{"compound": "InGaN2", "space_group": "Pmc21", "method": "HSEsol", "calculated band gap [eV]": 1.6, "observed": "In0.5Ga0.5N (alloy, wurtzite, P63mc): band gap 1.75 eV (film, 295 K, optical absorption)"}
{"compound": "LiSnP", "space_group": "P6_3mc", "system": "on the lattice of LiZnP", "method": "DFT (PBEsol)", "calculated band gap [eV]": 0.0}
{"compound": "LuZnAsO", "space_group": "P4/nmm", "method": "hybrid DFT (HSE06)", "calculated band gap [eV]": 1.7}
{"compound": "Cd4Al2PNO4", "space_group": "Cm", "method": "hybrid DFT (HSE06)", "calculated band gap [eV]": 1.1}
{"compound": "PbSi4C5", "space_group": "P3m1", "method": "DFT-LDA", "remark": "doubtful: the gap is so narrow that the bands may be crossed or inverted", "calculated band gap [eV]": 0.0}
{"compound": "MgAg2Al2", "space_group": "C2/m", "system": "at 1.5 GPa", "method": "hybrid DFT (HSE06)", "calculated band gap [eV]": 0.0}
{"compound": "CoNiAl4", "space_group": "P4/mmm", "method": "r2SCAN+rVV10", "calculated band gap [eV]": 0.0}
{"compound": "SrCaMg4Zn2Sn2", "space_group": "Amm2", "method": "hybrid DFT (HSE06)", "calculated band gap [eV]": 0.0}
{"compound": "ordered Mo0.5W2.5Co", "space_group": "P-4m2", "method": "DFT (PBEsol)", "calculated band gap [eV]": 0.0}
{"compound": "NaAg2BiBr3Cl3", "space_group": "P1", "method": "hybrid DFT (HSE06)", "calculated band gap [eV]": 3.7}
{"compound": "Pd2Ni", "space_group": "I4/mmm", "system": "+1% uniaxial strain along [001]", "method": "PBEsol+DMFT", "calculated band gap [eV]": 0.0}
{"compound": "PbSeS", "space_group": "Pmn2_1", "method": "hybrid DFT (HSE06)", "calculated band gap [eV]": 1.0}
{"compound": "ScAlCO", "space_group": "P63mc", "method": "DFT-LDA", "calculated band gap [eV]": 1.1}
{"compound": "lanthanum sulfide iodide", "space_group": "R-3m", "method": "optB88-vdW", "calculated band gap [eV]": 2.4}
{"compound": "ordered Mg0.875Hg0.125O", "space_group": "Cmmm", "method": "DFT (r2SCAN)", "calculated band gap [eV]": 1.6}
{"compound": "Rb4GaI5", "space_group": "I4", "method": "DFT (r2SCAN)", "calculated band gap [eV]": 3.6}